Computed values

Q: What does MACE-MPA-0 (machine-learned potential) give for Pd2PtGe4 in #166?
A: The bulk modulus is 102 GPa.

Task: estimate the r2SCAN+D3(BJ) result for Xe in #225 (at 4 GPa).
Answer: electron effective mass 0.44 m_e

Q: What does PBEsol give for RuBaO4 in #141 (at the lattice parameters of CaRuO4)?
A: The computed smallest direct gap is 0.486 eV.

Q: What does PBEsol+D3 give for BSe in #166 (at 1 GPa)?
A: The electron effective mass is 0.33 m_e.

Q: What does r2SCAN give for Zn4TaNbO9 in P3c1?
A: The computed band gap is 3.29 eV.

Task: estimate the PBEsol result for Al2Cu5ZnCa4 in #38.
Answer: density of states within about 0.4 eV of the Fermi level 0.483 states/eV per atom

Q: What does PET-OMat-S (machine-learned potential) give for Sn4AgCo2 in #166?
A: The volume is 20.2 Å³/atom.

Task: estimate the optB86b-vdW result for Cr3WTa4N4 in #38 (remark: doubtful: it includes the strain energy of another functional's geometry).
Answer: formation energy -0.89 eV/atom

Task: estimate the vdW-DF-cx result for PdBa2O3 in #71.
Answer: density of states within about 0.2 eV of the Fermi level 0.152 states/eV per atom

Q: What does HSE06 give for AlInPAs in #156 (+1.5% axial strain in the [1-100] direction)?
A: The mean transverse strain is -0.371 %.

Task: estimate the BEEF-vdW result for CuNi2Co3 in #99.
Answer: volume 11.2 Å³/atom

Task: estimate the r2SCAN+SOC result for B3AlP4 in Amm2.
Answer: computed band gap 0.69 eV

Q: What does r2SCAN give for Cd6MgS7 in #160?
A: The electron effective mass is 0.18 m_e.

Task: estimate the r2SCAN0 result for C7H12Cl6N6O6 in #5.
Answer: computed band gap 6.48 eV

Task: estimate the PBEsol result for HfW2N in P4/nmm.
Answer: density 17.00 g/cm³, mean distance to the nearest neighbour 2.314 Å, lattice constant a 3.170 Å, lattice constant c 10.89 Å and mean distance from the W site to its first shell of neighbours 2.663 Å

Task: estimate the PBEsol result for Al4Fe3 in #139 (remark: doubtful: the cell is unstable against strain in DFT).
Answer: shear modulus (Hill average) 93.56 GPa, Young's modulus (Hill average) 231.6 GPa, elastic constant C11 228.3 GPa, elastic constant C12 111.3 GPa, elastic constant C13 114.5 GPa and elastic constant C33 191.9 GPa

Task: estimate the r2SCAN result for MgCdHg2Se4 in I-42m (+3% biaxial strain in the (110) plane, other dimensions held).
Answer: computed smallest direct gap 0.431 eV

Task: estimate the PBEsol result for Pd5Ni in C2/m.
Answer: density 11.68 g/cm³, mean distance to the nearest neighbour 2.684 Å, lattice constant a 4.685 Å, lattice constant b 8.128 Å, lattice constant c 4.674 Å and β of the conventional cell 109.3 °

Q: What does r2SCAN give for GaPd2Zr in #225?
A: The volume is 16.5 Å³/atom.

Task: estimate the AM05 result for Al3Ru4Nb in #123.
Answer: formation energy -0.63 eV/atom

Q: What does HSE12 give for beta-acetonitrile (C2H3N) (at 3 GPa)?
A: The computed smallest direct gap is 8.406 eV and the hole mass (harmonic mean over directions) is 1.374 m_e.

Q: What does LDA give for C32H34N2O2Te2 in #2 (remark: doubtful: it includes the strain energy of another functional's geometry)?
A: The formation energy is -0.12 eV/atom.

Q: What does PBEsol give for Ca4P2BrCl in #82?
A: The formation energy is -1.34 eV/atom.

In the lab, SmSF (P4/nmm) shows a = 3.876 Å (powder X-ray diffraction) and a density of 6.49 g/cm³ (tetragonal PbFCl type, X-ray density).
Task: estimate the PBEsol result for SmSF in #129.
Answer: lattice constant a 3.852 Å, lattice constant c 6.832 Å, density 6.598 g/cm³ and mean distance to the nearest neighbour 2.595 Å

Task: estimate the r2SCAN result for AgAuCu3In in P-3m1 (P-3m1 order with 100% unlike pairs).
Answer: formation energy 0.00 eV/atom

Q: What does TPSS give for Ag9Cu in P4/m (remark: doubtful: it includes the strain energy of another functional's geometry)?
A: The formation energy is 0.03 eV/atom.

Q: What does GFN1-xTB (tight binding) give for AlGa4In3N8 in #6 (remark: without LO-TO splitting)?
A: The highest zone-center phonon is 526 cm-1.

Q: What does PBEsol give for K2PdSe2 in Cmc21 (remark: doubtful)?
A: The hole mass (harmonic mean over directions) is 1.504 m_e.

Task: estimate the r2SCAN result for Fe3Al2 in Fdd2 (-2.4% biaxial strain in the (010) plane) (remark: doubtful: the average over energy may be far from the value at the Fermi level itself, and can even change the other way).
Answer: density of states within about 0.2 eV of the Fermi level 0.528 states/eV per atom

Task: estimate the HSE06+D3(BJ) result for HfTiS4 in C2/m.
Answer: computed band gap 1.13 eV

Q: What does PBEsol give for Zn2SbV3O8 in #166 (remark: not the ground state)?
A: The computed band gap is 0.00 eV.

Q: What does HSE12+SOC give for C4H12Br6O4Ta2 in #2 (at 0.5 GPa)?
A: The computed band gap is 3.87 eV.